Simulation summary

| Compound | Space group | System | Method | Remark | Result | experimental value |
|---|---|---|---|---|---|---|
| yttrium sulfofluoride | P-6m2 | - | DD-RSH-CAM+SOC | - | calculated band gap 3.30 eV | - |
| potassium fluoride | Fm-3m | +0.8% biaxial strain in the (111) plane | r²SCAN | - | volume 18.9 Å³ per atom | unstrained KF (Fm-3m): volume = 19.11 Å³/atom (diffraction) |
| Zn2MgP2 | P-3m1 | - | PBEsol | without LO-TO splitting | highest zone-center phonon frequency 296 cm⁻¹ | - |
| ZrSc3 | Pm-3m | - | MACE-MPA-0 (machine-learned potential) | - | formation energy 0.04 eV per atom | - |
| Ti2Hf3Sc | Amm2 | - | PBEsol | - | volume 20.1 Å³ per atom | - |
| InSnCu2Au2 | I4mm | - | HSE06 | - | formation energy -0.14 eV per atom | - |
| BaCuSn3 | I4mm | - | PBEsol | - | volume 26.0 Å³ per atom | - |
| LiKGeCl6 | F-43m | - | LDA+SOC | - | volume 22.4 Å³ per atom | - |
| SbAsP6 | R3 | - | PBEsol | - | hole mass (harmonic mean over directions) 0.382 m_e; shear modulus (Hill average) 17.13 GPa; Young's modulus (Hill average) 44.92 GPa; elastic constant C11 72.43 GPa; elastic constant C12 37.06 GPa; elastic constant C13 29.56 GPa | - |
| Sn2Ru | I4/mcm | - | MACE-MPA-0 (machine-learned potential) | - | volume 19.8 Å³ per atom | volume = 19.37 Å³/atom (diffraction) |
| In3BN3P | P3m1 | +2% biaxial strain in the (11-20) plane | PBEsol | - | volume 15.0 Å³ per atom | - |
| SnAl2GaCo4 | Pmmm | - | PBEsol | - | density of states within about 0.4 eV of the Fermi level 0.550 states/eV per atom; spin polarisation near the Fermi level 16.94 %; shear modulus (Hill average) 84.98 GPa; Young's modulus (Hill average) 220.9 GPa; highest zone-centre vibration of the computed cell 331.6 cm⁻¹; largest spin moment on one atom 0.591 μB | - |